DFT results

We ran DFT (r2SCAN) on Si substituting for Al (site 2 of 3) in In2Ga3Al3P8 in Pm (1 in 6) (remark: doubtful: the moment doesn't fit the electron count, so bands are partly filled on this k-mesh) and found that its total magnetic moment per cell is 0.554 μ_B and its maximum site-projected spin moment is 0.071 μ_B.

When Cu₇Ag₃ in Pmmm is calculated with PET-OMAD-S (machine-learned potential), the lowest zone-center optical phonon frequency (negative if imaginary) is 55.81 cm⁻¹.

We ran DFT (PBEsol) on the Pt_Au defect in Cd₂Au₄Ca in I4/mmm (1 in 16) and found that its average DOS within approximately ±0.4 eV of the Fermi level is 0.303 states/eV per atom.

We ran r2SCAN+D3(BJ) on the P_S defect (site 4 of 4) in Pt₅S₄Se₃Te₃ in P1 (1 in 8) and found that its average DOS within approximately ±0.4 eV of the Fermi level is 0.213 states/eV per atom.

When the Sn_Co defect in gamma′-Co₃Ta (1 in 24) is calculated with DFT (PBEsol), the substitution energy E_sub is 0.98 eV.

We ran DFT (LDA) on the TiHfN₂ (101̄0) surface in P3̄m1 (6.2 Å film) and found that its computed E_g is 0.00 eV.

We ran hybrid DFT (HSE06) on the Al₂InNP₂ (100) surface in Imm2 (9.4 Å film) and found that its EA is 3.84 eV.

We ran hybrid DFT (HSE06) on the (112̄0) surface of strontium monotelluride (SrTe) in P6₃/mmc (11.5 Å film) and found that its EA is 2.43 eV. In experiments on SrTe (Fm-3m), the electron affinity is 2.4 eV (temperature dependence of conductivity and thermionic emission).

When the In_Cu defect (site 3 of 3) in eta2-CuAl (1 in 15) is calculated with hybrid DFT (HSE06), the average DOS within approximately ±0.4 eV of the Fermi level is 0.198 states/eV per atom.

We ran DFT (PBEsol) on the In_Zn defect (next to 2 S and 2 Se) in Zn₃SSeTe in C2 (1 in 15) (remark: doubtful: it relaxed to a cell whose proportions differ from the given one's by over 8%) and found that its total magnetic moment per cell is 0.740 μ_B and its maximum site-projected spin moment is 0.170 μ_B.

We ran rVV10 on 4Hb-tantalum(IV) sulfide and found that its average DOS within approximately ±0.4 eV of the Fermi level is 0.545 states/eV per atom.

When Zn₅LiCu₈ in C2/m is calculated with DFT (PBEsol), the ΔE_f is -0.09 eV/atom.

When CuPd₂Fe in I4/mmm is calculated with HISS (remark: doubtful: the cells may be in different spin or electronic states, so their differences needn't come from the stated change), the average DOS within approximately ±0.2 eV of the Fermi level is 0.263 states/eV per atom, the spin polarisation of the electronic states near the Fermi level is -38.33 % and the maximum site-projected spin moment is 3.786 μ_B.

When In2TeSe in Cm is calculated with r2SCAN+D3(BJ) (remark: doubtful: it relaxed to a cell whose proportions differ from the given one's by over 8%), the conduction-band effective mass is 0.19 m0.

When TiRu2Ge in Fm-3m is calculated with hybrid DFT (HSE06) (remark: doubtful: it includes the strain energy of another functional's geometry), the ΔE_f is -0.99 eV/atom.

We ran r2SCAN+D3(BJ)-ATM on Mo₅S₆Se₄ in Cm and found that its directionally averaged hole effective mass (harmonic mean) is 0.805 m0.